DFT results

Calculations on tetragonal AgCu₂Ga (P4/mmm) (biaxially strained by +3% in the (001) plane) with r²SCAN yield a volume of 14 Å³ per atom.

Calculations on TaMoN2 (Imm2) with WC yield a density of states within about 0.2 eV of the Fermi level of 0.352 states/eV per atom and a mean Fermi velocity of 4.915 10⁵ m/s.

Calculations on orthorhombic HfNb₂VO₈ (Cmmm) with r²SCAN (remark: doubtful: the average over energy may be far from the value at the Fermi level itself, and can even change the other way) yield a density of states within about 0.4 eV of the Fermi level of 0.196 states/eV per atom.

With HSE06@PBE, we obtain for tetragonal Mg₄SSeTe₂ (P4̄2m) (biaxially strained by +1% in the (001) plane) a calculated band gap of 2.6 eV.

With GGA-PBE, we obtain for Fe2OF3 (Cmcm) (+1% biaxial strain in the (001) plane) (remark: not the ground state) a longest distance from Fe to its first shell of neighbours of 2.174 Å and a strain normal to the (001) plane of -0.919 %.

With RPBE, we obtain for tetragonal B₂NP (P4̄m2) a hole mass (harmonic mean over directions) of 0.295 m_e.

Experiment gives FeS (P-62c) a volume of 15.09 Å³/atom (diffraction). With GGA-PBEsol, we obtain for FeS (P63/mmc) a volume of 12 Å³ per atom.

With GGA-PBEsol, we obtain for trigonal AgCuCl₂ (P3m1) (remark: without LO-TO splitting) a top optical phonon of 268 cm⁻¹.

With LDA+SOC, we obtain for a 2D sheet of TiSnSe₄ a work function of 6.0 eV.

Calculations on tetragonal Cs₂AuTlI₆ (P4/mmm) (at 8 GPa) with PET-OMAD-S (machine-learned potential) yield a volume of 33 Å³ per atom.

Calculations on monoclinic OsCoSb₄ (P2/m) (biaxially strained by +2% in the (001) plane) with SevenNet-l3i5 (machine-learned potential) yield a volume of 22 Å³ per atom.

Calculations on tetragonal Ti₂CN (P4/mmm) (+3% biaxial strain in (001), no Poisson relaxation) with LDA (VWN) (remark: doubtful: it includes the strain energy of another functional's geometry) yield an energy relative to the unstrained cell of 59.95 meV/atom.

Calculations on tetragonal Ba₂SnPbO₆ (P4/mmm) with SevenNet-0 (machine-learned potential) yield a lowest optical phonon at the zone centre (negative if imaginary) of 71.91 cm⁻¹.

Calculations on rhombohedral NaYF₄ (R3̄m) with PET-MAD-S 1.6 (machine-learned potential) (remark: without LO-TO splitting) yield a top optical phonon of 457 cm⁻¹.

Calculations on trigonal In₂GaSbAs₂ (P3m1) (uniaxial strain ε = -1.6% along [0001]) with GGA-PBEsol yield a mean transverse strain of 0.422 %.

Calculations on orthorhombic Cd₄HgTe₅ (Imm2) with GGA-PBE yield an energy of formation of -0.4 eV per atom.

With GGA-PBE, we obtain for wurtzite MgTe (biaxially strained by -3% in the (101̄0) plane) a hole mass (harmonic mean over directions) of 0.443 m_e, an energy relative to the unstrained cell of 10.01 meV/atom and a mean in-plane stress, positive in tension of -1.544 GPa.

In experiments on SnO2 (P42/mnm), the volume is 11.92 Å³/atom (diffraction). With WC, we obtain for rutile SnO₂ a volume of 13 Å³ per atom.

With MACE-MPA-0 (machine-learned potential), we obtain for tetragonal CdIn₂Se₄ (I4̄2m) (biaxially strained by -1.2% in the (001) plane) a volume of 30 Å³ per atom.

With GGA-PBE, we obtain for a 2D sheet of WS₂ an electron affinity of 3.9 eV.

With GGA-PBE, we obtain for ReMoN2O2 (Pc) (at 4 GPa) a volume of 10 Å³ per atom.

Calculations on trigonal Ge₃SSe₂ (P3̄m1) with MACE-MPA-0 (machine-learned potential) yield a bulk modulus of 64 GPa.

Calculations on rhombohedral Ge₂ZrTiO₆ (R3m) (uniaxial strain ε = +1.2% along [0001]) with HSE yield a calculated smallest direct gap of 3.774 eV.

With r²SCAN, we obtain for tetragonal PtGe₂ (I4/mmm) a density of states within about 0.2 eV of the Fermi level of 0.482 states/eV per atom, a mean Fermi velocity of 7.199 10⁵ m/s and an energy relative to the Pnnm structure of 466.2 meV/atom.

With LDA, we obtain for orthorhombic BaBiO₂Cl (Cmcm) (biaxially strained by -2% in the (001) plane) (remark: without LO-TO splitting) a top optical phonon of 561 cm⁻¹.

As measured, LiHg (Pm-3m) has a = 3.294 Å (CsCl type (B2), at 50.9 at.% Li). With GGA-PBE, we obtain for CsCl-type LiHg (Pm3̄m) a density of 9.296 g/cm³, a mean distance to the nearest neighbour of 2.888 Å, a lattice constant a of 3.334 Å and a mean distance from the Li site to its 8 nearest neighbours of 2.888 Å.

With WC, we obtain for TiHf2NbO8 (Cmmm) a net moment of 0.1 μB per atom.

Calculations on trigonal InGa₃Te₄ (P3m1) with PBE+D3(BJ) (remark: doubtful: the gap is so narrow that the bands may be crossed or inverted) yield a calculated smallest direct gap of 0.379 eV.

As measured, unstrained TiO2 (anatase, I41/amd) has an electron mass of 1 m_e (single crystal). Calculations on anatase TiO₂ (I4₁/amd) (biaxially strained by -3% in the (110) plane) with LDA (VWN) yield a mean electron mass of 0.52 electron masses.

With GGA-PBE, we obtain for HfZr4C2N3 (R-3m) a volume of 12 Å³ per atom.

With GGA-PBE, we obtain for cubic CsRbSnCl₆ (F4̄3m) a mean electron mass of 0.62 electron masses.

With GGA-PBEsol, we obtain for orthorhombic Ga₂SeS (Pmn2₁) an energy of formation of -0.5 eV per atom.